HSEsol predicts that CdHgSSe(11-20) (R3m, rhombohedral) (film thickness 8.5 Å) has a calculated energy gap of 1.82 eV.
DFT-PBE predicts that Co2AgCu2 (C2/m, monoclinic) has a calculated energy gap of 0.00 eV.
HSE06@PBE gives GeSi2N4 (P21/m, monoclinic) a calculated energy gap of 4.86 eV.
HSE06@PBE predicts that ZrSn2GeO8 (I-4, tetragonal) has a calculated energy gap of 3.90 eV.
DFT-PBEsol predicts that InGaAlAs3 (Imm2, orthorhombic) has a calculated energy gap of 0.45 eV.
hybrid DFT (HSE06) gives CsRb3IrCuC4(11-20) (P3m1, trigonal) (film thickness 5.5 Å) a calculated energy gap of 0.50 eV.
HSEsol gives TiSn3S4Te4 (R3m, rhombohedral) a calculated energy gap of 0.00 eV.
DFT-PBEsol gives potassium metatantalate (KTaO3) (R3m, rhombohedral) a calculated energy gap of 2.10 eV. In the lab, KTaO3 (Pm-3m) shows a band gap of 3.5 eV (n-type).
DFT (r2SCAN) gives face-centered cubic elemental rhodium(111) (film thickness 11.1 Å) a calculated energy gap of 0.00 eV. In the lab, bulk Rh (Fm-3m) shows a band gap of 0 eV (a metal, no gap).
DFT-PBE predicts that a thin (100)-oriented layer of ordered Ga0.4Al0.6As (film thickness ~8 Å, {110}-oriented with respect to the parent cubic axes) has a calculated energy gap of 1.17 eV.
HSE06@PBE predicts that the (010) surface of Sr3P4 (Fdd2) (8.6 Å film) has a calculated energy gap of 1.69 eV.
hybrid DFT (HSE06) predicts that a two-dimensional (2D) nanosheet of Bi2InSbTe6 (Pm, monoclinic) (1L) has a calculated energy gap of 0.74 eV.
DFT-PBEsol predicts that high cristobalite (silicon(IV) oxide) has a calculated energy gap of 5.47 eV. Experimentally, SiO2 (amorphous, fused silica) has a band gap of 8.9 eV.
GLLB-SC predicts that a sheet of Mo3S5Se (Cm) (2 layers) has a calculated energy gap of 1.60 eV.
DFT-PBEsol predicts that the (11-20) surface of In2NAs (P3m1) (7.7 Å film) has a calculated energy gap of 0.39 eV.
DFT (r2SCAN) gives ordered In0.5Al0.5P(11-20) (P3m1, trigonal) (film thickness 14.0 Å) a calculated energy gap of 1.62 eV. In the lab, In0.5Al0.5P (alloy, F-43m) shows a smallest direct gap of 2.69 eV (film, 5 K).
HSE06@PBE gives InGa2P3(10-10) (P63mc, hexagonal) (film thickness 10.2 Å) a calculated energy gap of 1.83 eV.
DFT-PBE gives NaZnH3 (Pm-3m, cubic) a calculated energy gap of 0.00 eV.
DFT-PBE predicts that ordered CdSe0.75S0.25 (P-43m, cubic) has a calculated energy gap of 0.59 eV.
hybrid DFT (HSE06) predicts that alpha-caesium chloride(110) (Pm-3m, cubic) (film thickness 14.1 Å) has a calculated energy gap of 5.42 eV. In experiments on bulk CsCl (Pm-3m), the band gap is 8.2 eV.
HSE06@PBE predicts that the (110) surface of thortveitite-type Mg2As2O7 (C2/m) (15.3 Å film) (remark: doubtful: the cells may differ in a second way, such as a distortion that only some of them made, so their differences needn't come from the stated change) has a calculated energy gap of 5.46 eV.
DFT (LDA) predicts that Zn2PBr (R3m, rhombohedral) has a calculated energy gap of 0.00 eV.
DFT-PBEsol gives MgZnSn2O6 (R3, rhombohedral) a calculated energy gap of 1.92 eV.
DFT-PBEsol gives the (11-20) surface of LaCu2 (P6/mmm) (8.6 Å film) a calculated energy gap of 0.00 eV.